Computed values

1. Hf2NO (R-3m): GGA-PBEsol mass per unit volume 14.13 g/cm^3, mean nearest-neighbour (NN) spacing 2.224 Å, a-axis lattice constant 3.194 Å, c 15.44 Å, average Hf-site bond length (6 nearest neighbors) 2.250 Å
2. SiSCl₂ (C2/m, #12): rVV10 mass per unit volume 2.379 g/cm^3, mean nearest-neighbour (NN) spacing 2.144 Å, a-axis lattice constant 14.47 Å, length of lattice vector b 3.146 Å, c 9.024 Å, angle β between the conventional lattice vectors a and c 117.1 ° [expt.: SiSCl2 (phase not stated): density = 2.04 g/cm³ (138 K, monoclinic, X-ray density)]
3. VNbCo₆ (P4/mmm, #123): DFT-LDA mass per unit volume 9.664 g/cm^3, mean nearest-neighbour (NN) spacing 2.430 Å, a-axis lattice constant 3.500 Å, c 6.979 Å, average V-site bond length (12 nearest neighbors) 2.435 Å
4. TaNbSe₅ (P2/m, #10): r2SCAN meta-GGA mass per unit volume 5.486 g/cm^3, mean nearest-neighbour (NN) spacing 2.459 Å, a-axis lattice constant 5.248 Å, length of lattice vector b 9.920 Å, c 8.201 Å, angle β between the conventional lattice vectors a and c 108.5 °
5. matlockite-type bismuth oxyiodide: PBE+D3(BJ) mass per unit volume 8.006 g/cm^3, mean nearest-neighbour (NN) spacing 2.692 Å, a-axis lattice constant 4.002 Å, c 9.116 Å, average I-site bond length (18 nearest neighbors) 3.872 Å [expt.: density = 7.922 g/cm³, a = 4.02, c = 9.16 Å (E0_1 type)]
6. BiAlSe₂Te (R3m, #160): PBE+D3(BJ) mass per unit volume 6.586 g/cm^3, mean nearest-neighbour (NN) spacing 2.765 Å, a-axis lattice constant 3.991 Å, c 28.60 Å, average Al-site bond length (6 nearest neighbors) 2.735 Å
7. yttrium oxytelluride (I4/mmm, #139): GGA-PBEsol mass per unit volume 6.021 g/cm^3, mean nearest-neighbour (NN) spacing 2.459 Å, a-axis lattice constant 3.889 Å, c 12.30 Å, average Y-site bond length (4 nearest neighbors) 2.223 Å
8. MoWO₅ (Amm2, #38): GGA-PBEsol mass per unit volume 6.511 g/cm^3, mean nearest-neighbour (NN) spacing 1.898 Å, a-axis lattice constant 3.784 Å, length of lattice vector b 3.742 Å, c 12.96 Å, average Mo-site bond length (6 nearest neighbors) 1.967 Å
9. TiSn₂Se₆ (P3̄m1, #164): PBE+D3(BJ) mass per unit volume 5.860 g/cm^3, mean nearest-neighbour (NN) spacing 2.666 Å, a-axis lattice constant 3.736 Å, c 17.80 Å, average Ti-site bond length (6 nearest neighbors) 2.598 Å
10. ScGaO₃ (R3̄, #148), R3̄-type order, 25% pairs of dissimilar atoms: GGA-PBEsol mass per unit volume 5.076 g/cm^3, mean nearest-neighbour (NN) spacing 1.969 Å
11. AgAu₄Sb (P6̄m2, #187): GGA-PBEsol mass per unit volume 15.22 g/cm^3, mean nearest-neighbour (NN) spacing 2.753 Å, a-axis lattice constant 4.762 Å, c 5.653 Å, average Sb-site bond length (11 nearest neighbors) 2.958 Å
12. SrCdPF (P4/nmm, #129): rVV10 mass per unit volume 5.047 g/cm^3, mean nearest-neighbour (NN) spacing 2.622 Å, a-axis lattice constant 4.253 Å, c 9.093 Å, average Sr-site bond length (4 nearest neighbors) 2.510 Å
13. Pd₂Ni₂PtSi₃ (Pm, #6): GGA-PBE mass per unit volume 9.053 g/cm^3, mean nearest-neighbour (NN) spacing 2.348 Å, a-axis lattice constant 5.678 Å, length of lattice vector b 2.953 Å, c 6.671 Å, angle β between the conventional lattice vectors a and c 91.89 °
14. B2NSb (P3m1): GGA-PBEsol mass per unit volume 5.521 g/cm^3, mean nearest-neighbour (NN) spacing 1.780 Å, a-axis lattice constant 3.180 Å, c 5.405 Å, average Sb-site bond length (4 nearest neighbors) 2.189 Å
15. RbBe₂BO₃F₂ (R32, #155): GGA-PBEsol mass per unit volume 2.940 g/cm^3, mean nearest-neighbour (NN) spacing 1.609 Å, a-axis lattice constant 4.448 Å, c 19.81 Å, average Rb-site bond length (6 nearest neighbors) 2.835 Å [expt.: a = 4.439, c = 19.82 Å (293 K, diffraction)]
16. NbMoS₂Se₂ (Cm, #8): PBE+D3(BJ) mass per unit volume 6.036 g/cm^3, mean nearest-neighbour (NN) spacing 2.459 Å, a-axis lattice constant 12.13 Å, length of lattice vector b 3.299 Å, c 5.721 Å, angle β between the conventional lattice vectors a and c 98.96 °
17. Ba₄ScNbSe₈ (C2/m, #12): GGA-PBE mass per unit volume 5.028 g/cm^3, mean nearest-neighbour (NN) spacing 2.784 Å, a-axis lattice constant 17.35 Å, length of lattice vector b 5.125 Å, c 10.26 Å, angle β between the conventional lattice vectors a and c 107.2 °
18. HFeS₂ (Pnnm, #58): DFT-LDA mass per unit volume 4.508 g/cm^3, mean nearest-neighbour (NN) spacing 1.735 Å, a-axis lattice constant 4.843 Å, length of lattice vector b 5.433 Å, c 3.388 Å, average distance from the S site to its first coordination shell 1.574 Å
19. BiPTa₂O₄Te₄ (Cm, #8): GGA-PBEsol mass per unit volume 7.190 g/cm^3, mean nearest-neighbour (NN) spacing 2.211 Å, a-axis lattice constant 11.60 Å, length of lattice vector b 7.133 Å, c 7.427 Å, angle β between the conventional lattice vectors a and c 117.9 °
20. Zr₂SbSi₃ (C2/m, #12): GGA-PBE mass per unit volume 5.777 g/cm^3, mean nearest-neighbour (NN) spacing 2.619 Å, a-axis lattice constant 15.00 Å, length of lattice vector b 3.862 Å, c 7.710 Å, angle β between the conventional lattice vectors a and c 90.84 °
21. NiCuSn₂ (P3m1, #156): GGA-PBEsol mass per unit volume 8.569 g/cm^3, mean nearest-neighbour (NN) spacing 2.553 Å, a-axis lattice constant 3.997 Å, c 15.12 Å, average Ni-site bond length (8 nearest neighbors) 2.575 Å
22. GaB3N3P (P-6m2): rev-vdW-DF2 mass per unit volume 2.668 g/cm^3, mean nearest-neighbour (NN) spacing 1.787 Å, a-axis lattice constant 3.096 Å, c 13.13 Å, average Ga-site bond length (3 nearest neighbors) 1.787 Å
23. TaSnC₂ (P4̄m2, #115): GGA-PBEsol mass per unit volume 8.895 g/cm^3, mean nearest-neighbour (NN) spacing 2.111 Å, a-axis lattice constant 3.479 Å, c 4.992 Å, average Ta-site bond length (4 nearest neighbors) 2.079 Å
24. WReS₂Te₂ (P6̄m2, #187): PBE+D3(BJ) mass per unit volume 9.163 g/cm^3, mean nearest-neighbour (NN) spacing 2.558 Å, a-axis lattice constant 3.379 Å, c 12.64 Å, average W-site bond length (6 nearest neighbors) 2.708 Å